Calculated properties

With r2SCAN+D3(BJ), we obtain for Ba2TiSiO6 [Fm-3m] (remark: without LO-TO splitting) a highest zone-center phonon frequency of 724 cm⁻¹. Calculations on NbP [I41md] (-3% biaxial strain in the (110) plane) with PBE yield a volume of 15.2 Å³ per atom. With PET-OMAD-S (machine-learned potential), we obtain for Mo2NbCN2 [P3m1] a volume of 10.3 Å³ per atom. Calculations on iron vanadate [F222] with PBE yield a density of states within about 0.4 eV of the Fermi level of 0.254 states/eV per atom and a largest spin moment on one atom of 3.267 μB. Measurements on FeVO4 (P-1) find an ordered moment of 4.51 μB (for Fe, the largest of three sites, along the ellipse's major axis, at 2 K, by neutron diffraction). Calculations on platinum disulfide [P-3m1] (-1.6% uniaxial strain parallel to [1-100]) with PBE+D3(BJ) yield an energy relative to the unstrained cell of 2.390 meV/atom and a uniaxial stress, positive in tension of -2.729 GPa. Calculations on AlGa3O6 [Cm] with HSE06@PBE yield a calculated smallest direct gap of 4.663 eV. Experiment gives Al0.5Ga1.5O3 (alloy, monoclinic beta, C2/m) a band gap of 5.15 eV (film, XPS energy loss onset). Calculations on niobium pentoxide [Pmm2] with PBEsol yield a formation energy of -2.72 eV per atom. In experiments on Nb2O5 (phase not stated), the formation enthalpy is -462.96 kcal/mol (298 K). Calculations on TaNbGe4 [F222] with PET-MAD-S 1.6 (machine-learned potential) (remark: without LO-TO splitting) yield a highest zone-center phonon frequency of 270 cm⁻¹. Calculations on PdAu4Cu3Sn4 [C2/m] (-3.6% uniaxial strain parallel to [001]) with r²SCAN yield a lattice constant a of 5.858 Å, a lattice constant b of 13.20 Å, a lattice constant c of 5.613 Å, a density of 11.95 g/cm³, a mean distance to the nearest neighbour of 2.702 Å and a shortest distance from Cu to its first shell of neighbours of 2.649 Å. Calculations on KEuPd5Cu5 [Cmm2] with r²SCAN yield a formation energy of -0.21 eV per atom. Calculations on cubic barium zirconate [Pm-3m] with LDA (remark: without LO-TO splitting) yield a highest zone-center phonon frequency of 524 cm⁻¹. When it is measured, the highest zone-centre phonon is 516 cm⁻¹ (cubic perovskite, single crystal, infrared reflectivity with Kramers-Kronig analysis). With PBE, we obtain for La3YO6 [Cm] a calculated band gap of 3.91 eV. With PBE+D3(BJ), we obtain for ZrSnS3Se [P3m1] a volume of 22.6 Å³ per atom. With r²SCAN, we obtain for SrAuAs [P63/mmc] ((10-10) biaxial strain, ε = +3%) (remark: doubtful: the k-mesh, or the interpolation on it, may be too coarse) a lowest optical phonon at the zone centre (negative if imaginary) of 43.50 cm⁻¹. With LDA, we obtain for ReFe3N [Pm-3m] a net magnetic moment of 0.64 μB per atom. With SevenNet-l3i5 (machine-learned potential), we obtain for FeCo2Si6 [P-3m1] a formation energy of -0.48 eV per atom. Calculations on MnZrO3 [R-3] with r2SCAN+rVV10 yield a net magnetic moment of 0.00 μB per atom. With vdW-DF-C09, we obtain for SnGeSeTe [Pmn21] a calculated smallest direct gap of 0.551 eV. Calculations on ScPb2TaO6 [P4/mmm] (relaxed from P4/mmm) with WC yield a formation energy of -2.57 eV per atom. With non-SCC DFTB (tight binding), we obtain for orthorhombic tridymite (silica) [C2221] (-1% uniaxial strain parallel to [010]) an energy relative to the unstrained cell of 0.303 meV/atom and a uniaxial stress, positive in tension of -0.665 GPa. Calculations on AgAl [R-3m] ((0001) biaxial strain, ε = +2.4%) with LDA yield a density of states within about 0.2 eV of the Fermi level of 0.344 states/eV per atom, a mean Fermi velocity of 10.40 10⁵ m/s, an energy relative to the unstrained cell of 10.29 meV/atom and a mean in-plane stress, positive in tension of 4.240 GPa. With PBE, we obtain for BaTm2NiSe5 [I4/mcm] a formation energy of -1.71 eV per atom. With SevenNet-l3i5 (machine-learned potential), we obtain for TiSiC2 [P63mc] (remark: without LO-TO splitting) a highest zone-center phonon frequency of 790 cm⁻¹. Calculations on Ti3VSi8 [C222] (+1% biaxial strain in the (001) plane) with PBEsol yield a volume of 13.7 Å³ per atom. With PET-MAD-S 1.6+D3(BJ) (machine-learned potential), we obtain for K5CuS3 [P-62m] a formation energy of -1.08 eV per atom. With PBE+D3(BJ), we obtain for Mo3ReS4Se4 [P3m1] (-2.25% biaxial strain in the (0001) plane) a volume of 17.8 Å³ per atom. With HSE06, we obtain for a sheet of AsSbSeTe2 (remark: doubtful) an ionization potential of 5.01 eV. With PBEsol, we obtain for Ba2NbPbO6 [P4/mmm] a density of states within about 0.2 eV of the Fermi level of 0.087 states/eV per atom. With PBE+D3(BJ), we obtain for BiSbSeTe2 [R3m] (+2.4% uniaxial strain parallel to [0001]) (remark: doubtful: the gap is so narrow that the bands may be crossed or inverted) a calculated band gap of 0.14 eV. Calculations on Zr2GeSiO8 [I-4m2] with PBE yield a hole mass (harmonic mean over directions) of 2.801 m_e. Calculations on HgMg2SeTe2 [P3m1] with PBEsol yield a volume of 31.3 Å³ per atom. Calculations on scandium nitride [P63mc] (constrained to the InN lattice) with PBEsol (remark: without LO-TO splitting) yield a highest zone-center phonon frequency of 523 cm⁻¹. Measurements on ScN (Fm-3m) find a highest zone-centre phonon of 340.7 cm⁻¹ (film, spectroscopic ellipsometry).